DFT results

We ran DFT (r2SCAN) on Zr$_{5}$TaC$_{2}$N$_{4}$ in #187 and found that its a is 3.178 Å, its lattice constant c is 16.60 Å, its density ρ is 8.201 g/cm3 and its ⟨d$_{NN}$⟩ is 2.267 Å.
We ran DFT (r2SCAN) on chalcopyrite silver aluminum telluride (at 8 GPa) and found that its mean atomic volume is 27.1 Å³/atom. Experiment gives AgAlTe2 (I-42d) at ambient pressure a volume of 29.31 Å³/atom (diffraction).
When Ti$_{4}$IrAu in #123 is calculated with WC, the density of states within about 0.2 eV of the Fermi energy is 0.500 states/eV per atom.
We ran TM on Ti3Ir2PdAl3 in P-62m and found that its mean atomic volume is 15.1 Å³/atom.
We ran DFT (r2SCAN) on fluorite-type CoSi2 in Fm-3m (remark: without LO-TO splitting) and found that its ω$_{max}$(Γ) is 348 cm-1.
We ran DFT (PBEsol) on RuCo$_{2}$Ga in #225 (on the lattice of FeCo2Ga) and found that its density of states within about 0.2 eV of the Fermi energy is 0.901 states/eV per atom, its average v$_{F}$ is 2.575 10⁵ m/s, its spin polarization P close to the Fermi level is -31.27 % and its maximum site-projected spin moment is 1.388 μ_B.
When Mg$_{2}$CdZnS$_{4}$ in #111 is calculated with PET-OMat-S+D3(BJ) (machine-learned potential), the ΔH$_{f}$ is -1.13 eV/atom.
When Zr2Mo3Al in R-3m is calculated with DFT (r2SCAN), the ΔH$_{f}$ is -0.26 eV/atom.
When polar orthorhombic zirconia (-1% biaxial strain in the (010) plane) is calculated with DSH, the calculated electronic band gap is 6.49 eV. Experiment gives ZrO2 (phase not stated) a band gap of 5.8 eV (gate oxide).
When TiIrGe in #187 (+1.5% uniaxial strain along [0001]) is calculated with DFT (r2SCAN), the mean atomic volume is 15.1 Å³/atom.
When GaAl$_{2}$As$_{3}$ in #119 is calculated with DFT (PBEsol) (remark: without LO-TO splitting), the ω$_{max}$(Γ) is 383 cm-1.
When NaLi$_{2}$I$_{3}$Br$_{6}$ in #12 is calculated with AM05, the mean atomic volume is 34.6 Å³/atom.
When Ba$_{2}$Sr$_{4}$Se$_{3}$Te$_{3}$ in #12 is calculated with DFT (PBEsol), the ε(0) is 12.6.
We ran DFT (PBEsol) on Pt (platinum) in #225 (+2.25% biaxial strain in the (111) plane, other dimensions held) (remark: doubtful: the average over energy may be far from the value at the Fermi level itself, and can even change the other way) and found that its density of states within about 0.2 eV of the Fermi energy is 1.884 states/eV per atom.
When PbSn$_{3}$Te$_{3}$Se in #38 is calculated with MACE-MPA-0 (machine-learned potential) (remark: doubtful: the cell and its end members may not have kept one structure), the alloy formation enthalpy from the Cmmm parent compounds PbSn$_{3}$Te$_{4}$ and PbSn$_{3}$Se$_{4}$ is 6.325 meV atom⁻¹.
When Ni$_{2}$TaAl$_{3}$ in #65 is calculated with DFT (r2SCAN), the mean atomic volume is 13.6 Å³/atom.
When ZnScAlSe$_{3}$Te in #1 is calculated with DFT (PBEsol) (remark: without LO-TO splitting), the ω$_{max}$(Γ) is 356 cm-1.
We ran hybrid DFT (HSE06) on In$_{2}$Al$_{4}$P$_{3}$Sb$_{3}$ in #156 (-1% biaxial strain in the (11-20) plane) and found that its calculated electronic band gap is 0.29 eV.
When Sc$_{2}$AuGa$_{3}$ in #156 is calculated with r2SCAN+rVV10, the ΔH$_{f}$ is -0.75 eV/atom.
When Ti6Ga2C in P4/mmm is calculated with PET-MAD-S 1.6 (machine-learned potential) (remark: without LO-TO splitting), the ω$_{max}$(Γ) is 716 cm-1.
We ran DFT (r2SCAN) on InGa$_{5}$BAs$_{7}$ in #160 (-3% uniaxial strain along [0001]) and found that its lowest zone-centre optic mode frequency (negative when imaginary) is 33.88 cm-1.
We ran DFT (r2SCAN) on MgNb$_{2}$O$_{6}$ (magnesium niobate) in #12 and found that its lowest zone-centre optic mode frequency (negative when imaginary) is -90.87 cm-1, its mean electronic dielectric constant ε$_{∞}$ is 4.124 and its n$_{avg}$ (long-wavelength limit, mean over directions) is 2.031.
When SrSbPO$_{6}$ in #149 is calculated with LAK, the ΔH$_{f}$ is -2.33 eV/atom.
When BaPbHf$_{2}$O$_{6}$ in #44 is calculated with PET-OMAD-S (machine-learned potential), the bulk modulus K is 141 GPa.
When VPt in P4/mmm (+1% biaxial strain in the (001) plane) is calculated with PET-OMat-S (machine-learned potential) (remark: without LO-TO splitting), the ω$_{max}$(Γ) is 209 cm-1.
We ran DFT (PBEsol) on KNa$_{2}$TlBr$_{2}$Cl$_{2}$ in #10 and found that its Hill shear modulus is 9.87 GPa, its Young's modulus E in the Hill approximation is 25.55 GPa, its largest normal-mode wavenumber at the simulation cell's Brillouin-zone center is 183.1 cm-1, its alloy formation enthalpy from the P2/m parent compounds KNa$_{2}$TlCl$_{4}$ and KNa$_{2}$TlBr$_{4}$ is 11.53 meV atom⁻¹, its isotropic Poisson ratio (VRH) is 0.294 and its v$_{L}$ (polycrystal) is 2.991 km/s.
When CrPdNi4 in F-43m is calculated with PET-OMat-S (machine-learned potential) (remark: not the ground state; without LO-TO splitting), the ω$_{max}$(Γ) is 426 cm-1.
When Mg$_{2}$PtAuGa in #15 is calculated with r2SCAN+rVV10 (remark: doubtful: it includes the strain energy of another functional's geometry), the alloy formation enthalpy from the Immm parent compounds Mg$_{2}$Pt$_{2}$Ga and Mg$_{2}$Au$_{2}$Ga is -6.878 meV atom⁻¹.
When LiCa$_{2}$PSe in #123 (-4.5% biaxial strain in the (001) plane) is calculated with DFT (r2SCAN), the total energy per atom referenced to zero strain is 49.10 meV atom⁻¹ and the mean in-plane stress σ$_{∥}$ (positive = tensile) is -7.375 GPa.
When InGaAsBi in #24 is calculated with DFT (PBEsol), the ΔH$_{f}$ is -0.05 eV/atom.
When AlB$_{4}$N$_{5}$ in #119 (-0.75% biaxial strain in the (001) plane) is calculated with DFT (r2SCAN) (remark: without LO-TO splitting), the ω$_{max}$(Γ) is 1226 cm-1.
We ran r2SCAN+rVV10 on V$_{5}$Mo in #65 and found that its mean atomic volume is 13.5 Å³/atom.